* PbV2O6 (lead metavanadate) [C2/m, monoclinic]: r²SCAN+rVV10 pressure derivative of the band gap -17.8 meV/GPa, calculated change in band gap per unit volumetric strain 0.64 eV, calculated a_V (lowest direct gap) 0.55 eV, bulk modulus under hydrostatic loading 36.0 GPa; vs experiment: PbV2O6 (Pnma): bulk modulus 86.1 GPa (synchrotron powder X-ray diffraction under pressure in neon)
* Mn2CoNi [P4/mmm]: r2SCAN Mn 3d PDOS at E_F (states/eV/Mn atom) 0.38, Co 3d PDOS at E_F (states/eV/Co atom) 0.77, Ni 3d PDOS at E_F (states/eV/Ni atom) 0.14
* RbPb2InCl8 [P2/m, monoclinic]: r²SCAN+rVV10 mean atoms-in-molecules (AIM) charge on Rb 0.86 e, mean atoms-in-molecules (AIM) charge on Pb 1.36 e, mean atoms-in-molecules (AIM) charge on In 1.76 e, mean atoms-in-molecules (AIM) charge on Cl -0.67 e
* YTaN2 [Pnma, orthorhombic]: r2SCAN interband part of Im ε(ω) at a photon energy of 0.5 eV 36, interband part of Im ε(ω) at a photon energy of 0.75 eV 27, interband part of Im ε(ω) at a photon energy of 1 eV 21, interband part of Im ε(ω) at a photon energy of 1.25 eV 17, interband part of Im ε(ω) at a photon energy of 1.5 eV 16, interband part of Im ε(ω) at a photon energy of 2 eV 17